First-principles data

According to DFT (LDA), a Sn-for-Sb substitution in Ti₄C₂SbP (P6̄m2) (site fraction 1/4) has a DOS within ~0.4 eV of E_F of 0.466 states/eV per atom.
At the DFT (r2SCAN) level, the (112̄0) surface plane of CaCu₂Al (R3m) (d_slab = 6.3 Å) shows a workfunction of 3.6 eV.
At the r2SCAN+D3(BJ) level, a neutral vacancy on the Cd sublattice in FrCdCl₃ (Pm3̄m) (cell size N_atoms = 40) (remark: doubtful: the moment doesn't fit the electron count, so bands are partly filled on this k-mesh) shows a total spin moment per cell of 0.750 μB and a maximum local spin moment of 0.044 μB.
According to DFT (r2SCAN), a Sn-for-Sb substitution (next to 1 Ga and 3 In) in In₂Ga₄AlSb₇ (Imm2) (site fraction 1/14) has a cell parameter a of 4.373 angstrom, a b of 31.14 angstrom, a lattice parameter c of 6.295 angstrom, a mean distance between the dopant and its 4 nearest neighbours of 2.745 angstrom and a per-atom volume change ΔV/V_0 of -0.114 %.
At the hybrid DFT (HSE06) level, a neutral vacancy on the K sublattice (site 2 of 2) in Fischer's salt (K₃CoN₆O₁₂) (cell size N_atoms = 44) shows a total spin moment per cell of 1 μB.
According to DFT (PBEsol), Mg₁₂RhIn₃ (P4/mmm) has a DOS within ~0.4 eV of E_F of 0.434 states/eV per atom.
At the DFT (LDA) level, Sb₃As₅Se₁₂ (Pm) (remark: doubtful: it includes the strain energy of another functional's geometry) shows an E_form of -0.1 eV/atom.
According to hybrid DFT (HSE06), Sn₃PO₄F₃ (P1) has a calculated maximum gap around the Fermi energy of 4.923 eV and a calculated energy separation between the highest filled and lowest empty states of 4.923 eV. In the lab, Sn3PO4F3 (R3) shows a band gap of 4.31 eV (powder, 295 K, diffuse reflectance).
At the DFT (r2SCAN) level, the (112̄0) surface plane of RuCo₃Ni₃ (R3m) (d_slab = 5.0 Å) shows a surface energy σ of 2.5 J m-2.
According to hybrid DFT (HSE06), the (101) surface plane of FeNi₅ (P4/mmm) (d_slab = 11.9 Å) has a maximum local spin moment of 3.334 μB.
At the DFT (PBEsol) level, the (101̄0) surface plane of Sc₂CoAl₃ (P6₃/mmc) (d_slab = 9.1 Å) shows a workfunction of 3.6 eV.
At the HSEsol level, TaTiNb22 (C2/m) (remark: doubtful: it includes the strain energy of another functional's geometry) shows an energy relative to the composition-weighted average of TiNb₁₁ and TaNb₁₁ in their Cmmm forms of -0.785 meV per atom.
At the revTPSS level, a K-for-Cs substitution (site 1 of 3) in Cs₃RbAg₂Bi₂ (Pm) (16.7% K-doped) shows a calculated maximum gap around the Fermi energy of 0.854 eV and a calculated energy separation between the highest filled and lowest empty states of 0.854 eV.
At the r2SCAN+rVV10 level, As substituting for Se (next to 3 Sb) in Ge2Sb4Se3Te5 (Cm) (1 in 9) shows a substitutional energy of 0.6 eV.
According to r2SCAN+SOC, the (100) surface plane of Ta₈Pt (I4/mmm) (d_slab = 14.4 Å) has a DOS within ~0.2 eV of E_F of 0.894 states/eV per atom.
According to DFT (PBEsol), the (100) surface plane of CsLi₂Sb (Pmmn) (d_slab = 19.1 Å) has a calculated E_g (direct) of 1.123 eV.
At the HSEsol level, the (100) surface plane of MnNi₄Ge (C2/m) (d_slab = 11.2 Å) shows a DOS within ~0.2 eV of E_F of 0.228 states/eV per atom, a spin polarisation of the electronic states near the Fermi level of 6.46 % and a maximum local spin moment of 3.887 μB.
According to DFT (r2SCAN), a Bi-for-Te substitution (site 3 of 3) in CdZn₃SeTe₃ (R3m) (site fraction 1/12) (remark: doubtful: the moment doesn't fit the electron count, so bands are partly filled on this k-mesh) has a calculated maximum gap around the Fermi energy of 0.673 eV and a calculated energy separation between the highest filled and lowest empty states of 0.000 eV.
According to DFT (PBEsol), a Co-for-Ni substitution (3-fold site) in IrNi₂AgO₆ (R3) (12.5% Co-doped) has a DOS within ~0.4 eV of E_F of 0.718 states/eV per atom, a spin polarisation of the electronic states near the Fermi level of -12.94 %, a total spin moment per cell of 5.131 μB and a maximum local spin moment of 2.046 μB.
According to DFT (r2SCAN), the (101) surface plane of Ta₅W₄Cu (P4/mmm) (d_slab = 12.6 Å) has a surface energy σ of 3.4 J m-2.
At the r2SCAN+SOC level, the (100) surface plane of Ba₂Sc₂Sb₂P (I4/mmm) (d_slab = 7.4 Å) shows a DOS within ~0.2 eV of E_F of 0.609 states/eV per atom.
According to r2SCAN+rVV10, the (100) surface plane of Sr₂IrNiO₆ (I4/m) (d_slab = 5.5 Å) (remark: doubtful: it includes the strain energy of another functional's geometry) has a surface energy σ of 1.5 J m-2.
At the hybrid DFT (HSE06) level, Ba2AuO2Cl (R-3m) shows a volume per atom of 26 A^3/atom.
According to r2SCAN+SOC, CaAuMgZnGa (C2) has a DOS within ~0.4 eV of E_F of 0.431 states/eV per atom and an energy relative to the composition-weighted average of CaAuZn₂Ga and CaAuMg₂Ga in their I4mm forms of -9.329 meV per atom.